DFT results

compound	space group	case	functional	remark	result	experiment
hexagonal silicon(IV) oxide	#180	+3% uniaxial strain along [1-100]	BKS (force field)	-	volume 13.9 Å³/atom	unstrained SiO2 (P6222): volume 13.23 Å³/atom (diffraction)
orthorhombic FeLiF3	#36	+2.4% biaxial strain in the (001) plane, other dimensions held	DFT-LDA	-	mean distance to the nearest neighbour 1.939 Å; shortest distance from F to its first shell of neighbours 1.881 Å; longest distance from F to its first shell of neighbours 2.124 Å	-
W2TaSi3	Cm	-	WC	-	computed band gap 0.00 eV	-
tetragonal NiMgK2F6	#123	-	PBE+U	-	largest spin moment on one atom 1.830 μB	-
orthorhombic GaAlIn2AsSb3	#38	-	MACE-MPA-0 (machine-learned potential)	-	volume 31.4 Å³/atom	-
ScCd2AsO6	P4/mmm	-	DFT (PBEsol)	doubtful	density of states within about 0.2 eV of the Fermi level 0.017 states/eV per atom	-
trigonal GaLiSSe	#156	+1% biaxial strain in the (0001) plane	DFT-LDA	-	volume 20.2 Å³/atom	-
orthorhombic Cu5Ni5La2	#47	-	DFT (PBE)	-	volume 15.0 Å³/atom	-
orthorhombic Cu2PbO3	#65	-	r2SCAN meta-GGA	-	density 7.735 g/cm³; mean distance to the nearest neighbour 2.027 Å; lattice constant a 3.914 Å; lattice constant b 11.63 Å; lattice constant c 3.606 Å; mean distance from the Cu site to its 4 nearest neighbours 1.931 Å	-
rhombohedral ordered Ge1.5Si1.5N4	#146	-0.5% uniaxial strain along [0001]	HSE06@PBE	-	computed smallest direct gap 4.439 eV	-
CdPbSeTe	P3m1	-	r2SCAN meta-GGA	doubtful: it includes the strain energy of another functional's geometry	energy of formation -0.49 eV/atom	-
cubic ZnNiZr6	#200	+1.6% uniaxial strain along [111]	DFT (PBEsol)	-	volume 19.4 Å³/atom	-